Calculated properties

Experiment gives YNbO4 (C2/c) a volume of 12.36 Å³/atom (diffraction). Calculations on tetragonal YNbO4 [I41/a] with hybrid DFT (HSE06) yield a volume of 12.3 Å³ per atom.
With DFT (r2SCAN), we obtain for BaLaAgS3 [Cmcm] (-3% uniaxial strain along [001]) (remark: without LO-TO splitting) a highest zone-center phonon frequency of 288 cm⁻¹.
Calculations on hexagonal SnInSc₄C₂ [P6̄m2] with r²SCAN-L yield a volume of 18.3 Å³ per atom.
With PBEsol+DMFT, we obtain for SrCa2LaNi [P4/mmm] a largest lasting moment of a d shell in the paramagnet of 0.025 μB, a largest instantaneous moment of a d shell of 0.922 μB and a mass enhancement of the quasiparticles of 1.023.
Calculations on cubic Cr₂WV [Fm3̄m] with hybrid DFT (HSE06) (remark: doubtful: it includes the strain energy of another functional's geometry) yield a formation energy of 0.43 eV per atom.
Calculations on InRu2Al3 [P4/mmm] with OFR2 yield a volume of 15.0 Å³ per atom.
Experimentally, Si0.75Ge0.25 (diamond-type random alloy, Fd-3m) has a highest zone-centre phonon of 502 cm⁻¹ (film, 300 K, Raman scattering). Calculations on GeSi3 [I-42d] (+1.5% uniaxial strain along [100]) with GFN1-xTB (tight binding) (remark: without LO-TO splitting) yield a highest zone-center phonon frequency of 431 cm⁻¹.
With hybrid DFT (HSE06), we obtain for tetragonal TiZnN₂ [I4̄2d] a calculated band gap of 2.75 eV.
With DFT (PBEsol), we obtain for tetragonal Mg₃BN₃ [P4/mmm] (under 16 GPa pressure) (remark: without LO-TO splitting) a highest zone-center phonon frequency of 1823 cm⁻¹.
With HLE16, we obtain for trigonal Sc₂YLi₃S₃Te₃ [P31m] a mean electronic relative permittivity of 6.254 and a long-wavelength refractive index (mean over directions) of 2.501.
Calculations on tetragonal Ga₄Ti₂Zr [I4/mmm] with DFT (r2SCAN) yield a density of 6.683 g/cm³, a mean distance to the nearest neighbour of 2.633 Å, a lattice constant a of 6.525 Å, a lattice constant c of 5.438 Å and a mean distance from the Zr site to its 4 nearest neighbours of 2.814 Å.
With hybrid DFT (HSE06), we obtain for monoclinic ZrHfCoFeMn₂Si₄ [P2] a density of states within about 0.4 eV of the Fermi level of 0.251 states/eV per atom, a spin polarisation near the Fermi level of -5.39 % and a largest spin moment on one atom of 3.648 μB.
With PET-OMat-S (machine-learned potential), we obtain for trigonal Cu₂NaAgSe₂ [P3̄m1] a shear modulus (Hill average) of 11.89 GPa, a Young's modulus (Hill average) of 32.79 GPa, an elastic constant C11 of 104.0 GPa, an elastic constant C12 of 58.48 GPa, an elastic constant C13 of 25.74 GPa and an elastic constant C33 of 41.22 GPa.
In experiments on unstrained FeNaCs2Cl6 (Fm-3m), the highest zone-centre phonon is 299.7 cm⁻¹ (single crystal, 110 K, polarised Raman scattering). Calculations on FeNaCs₂Cl₆ double perovskite [Fm3̄m] ([001]–[110] shear strain: +0.75%) with MACE-MPA-0 (machine-learned potential) (remark: without LO-TO splitting) yield a highest zone-center phonon frequency of 254 cm⁻¹.
Calculations on CoPd2Ni [P4/mmm] with r²SCAN+SOC yield a net magnetic moment of 0.91 μB per atom.
With rVV10, we obtain for rhombohedral SiCl₃ [R3̄] (under 8 GPa pressure) a volume of 21.1 Å³ per atom.
With DFT (r2SCAN), we obtain for trigonal WTa₅ [P3̄m1] (under 4 GPa pressure) a lowest optical phonon at the zone centre (negative if imaginary) of 105.4 cm⁻¹.
With M11-L, we obtain for tetragonal La₂Sr₃O₅Te [P4/mmm] a mean electron effective mass of 0.48 electron masses.
Calculations on rhombohedral Pb₂HgZnO₆ [R3] with DFT (LDA) yield a bulk modulus of 144 GPa.
Calculations on monoclinic AuAg₂K₃F₆ [C2/m] with DFT (r2SCAN) (remark: without LO-TO splitting) yield a highest zone-center phonon frequency of 523 cm⁻¹.
Calculations on cubic Al₂Cd [Fm3̄m] with hybrid DFT (HSE06) yield a formation energy of 0.27 eV per atom.
Calculations on tetragonal InZnFe₄Ti₆ [I4/mmm] with r²SCAN+rVV10 yield a calculated band gap of 0.00 eV.
With DFT (PBEsol), we obtain for rhombohedral RhRbSe₂ [R3m] (remark: without LO-TO splitting) a highest zone-center phonon frequency of 234 cm⁻¹.
With DFT (r2SCAN), we obtain for rhombohedral Sc₂Mg₃ [R3̄m] a density of states within about 0.2 eV of the Fermi level of 1.088 states/eV per atom.
With DFT (PBEsol), we obtain for InGaPSb [Pmm2] (+3% uniaxial strain along [100]) an energy relative to the unstrained cell of 5.387 meV/atom and a uniaxial stress, positive in tension of 2.006 GPa.
With PET-OMat-S (machine-learned potential), we obtain for monoclinic AlYPAs [Cc] a volume of 22.5 Å³ per atom.
In the lab, unstrained ZrSi (Cmcm) shows a volume of 17.49 Å³/atom (diffraction). Calculations on CrB-type ZrSi (-1.2% uniaxial strain parallel to [010]) with DFT (PBEsol) yield a volume of 17.1 Å³ per atom.
Calculations on orthorhombic Al₂PSb [Pmc2₁] (+1.2% uniaxial strain parallel to [001]) with HISS yield a calculated smallest direct gap of 1.753 eV.
Calculations on trigonal GaInN₂ [P3m1] (-1% uniaxial strain parallel to [0001]) with r²SCAN-L yield a volume of 13.5 Å³ per atom.
Calculations on orthorhombic Sn₅GeC₄ [Imm2] with DFT (LDA) yield a density of states within about 0.4 eV of the Fermi level of 0.084 states/eV per atom.
Calculations on cubic Ir₇Ti [Fm3̄m] (+1% biaxial strain parallel to (001)) with DFT (r2SCAN) yield a volume of 14.4 Å³ per atom.
Calculations on trigonal Mo₂NbHfN₄ [P3m1] with DFT (r2SCAN) yield a volume of 10.6 Å³ per atom.